{"formula": "GeBrI", "case": "sheet, +0.5% biaxial strain in its plane", "xc": "PET-OMat-S (machine-learned potential)", "energy relative to the unstrained cell [meV/atom]": 0.234, "mean in-plane stress, positive in tension [N/m]": 0.145}
{"formula": "rhombohedral TiBiSc2O6", "sg": "R3", "xc": "revPBE", "net moment [μB/atom]": 0.08}
{"formula": "trigonal ordered In0.5Ga0.5N", "sg": "P3m1", "xc": "revPBE+D3(BJ)", "hole mass (harmonic mean over directions) [m_e]": 0.179}
{"formula": "monoclinic Ga2S3", "sg": "Cc", "xc": "DFT (PBE)", "density [g/cm³]": 3.422, "lattice constant a [Å]": 6.513, "lattice constant b [Å]": 11.46, "lattice constant c [Å]": 6.465, "β of the conventional cell [°]": 108.6, "mean distance from the S site to its first shell of neighbours [Å]": 2.334, "measured": "density 3.65 g/cm³ (298 K), a = 11.117, b = 6.404, c = 7.03 Å (powder, X-ray diffraction, on the paper's own axes)"}
{"formula": "hexagonal B2NP", "sg": "P-6m2", "xc": "DFT-LDA", "volume [Å³/atom]": 11.8}
{"formula": "hexagonal Al2NI", "sg": "P-6m2", "xc": "rVV10", "volume [Å³/atom]": 21.6}
{"formula": "rhombohedral Li2SnMoO6", "sg": "R3", "xc": "DFT-LDA", "calculated band gap [eV]": 2.06}
{"formula": "tetragonal ZrCuInBi", "sg": "P4/nmm", "case": "under biaxial strain of +2% in the (001) plane", "xc": "MACE-MPA-0 (machine-learned potential)", "volume [Å³/atom]": 21.9}